Computed values

WS2 (space group P6_3/mmc), uniaxial strain ε = +1.5% along [1-100]
functional: PBE+D3(BJ)
remark: without LO-TO splitting
highest zone-center phonon frequency: 436 cm⁻¹
lab value: unstrained WS2 (P63/mmc): highest zone-centre phonon 438.3 cm⁻¹ (powder, 300 K, infrared reflectance)

rock-salt PbSe (space group Fm-3m)
functional: DFT (PBEsol)
theoretical smallest direct gap: 0.155 eV
lab value: smallest direct gap 0.29 eV (rocksalt, 300 K, direct)

LiBr (space group Fm-3m), with the lattice vectors of LiCl
functional: DFT (PBE)
mean electronic relative permittivity: 3.803
long-wavelength refractive index (mean over directions): 1.950
birefringence (extraordinary less ordinary index): 0.000
lab value: unstrained LiBr (NaCl structure, Fm-3m): electronic permittivity 3.16 (290 K); unstrained LiBr (cubic, Fm-3m): refractive index 1.778 (single crystal, at 1000 nm, 298 K)

TiSiC2 (space group P6_3mc), -1% biaxial strain parallel to (0001)
functional: PET-MAD-S 1.6 (machine-learned potential)
lowest optical phonon at the zone centre (negative if imaginary): 123.5 cm⁻¹

CdHgSSe (space group P3m1)
functional: DFT (PBEsol)
formation energy: -0.4 eV per atom

Sc2AlN3 (space group P-3m1)
functional: PW91
bulk modulus: 205 GPa

Ta3VN4O4 (space group Cm)
functional: rSCAN
formation energy: -2.0 eV per atom

Cu2WS2Se2, 2D slab, -0.8% in-plane biaxial strain
functional: GLLB-SC
theoretical smallest direct gap: 2.517 eV